Benchmark for K5H(CN2)2 (P4/ncc)

Volume
- calculated, r²SCAN: 18.77 Å³/atom
- calculated, r2SCAN+rVV10: 18.34 Å³/atom
- expt.: 19.01 Å³/atom (293 K, diffraction)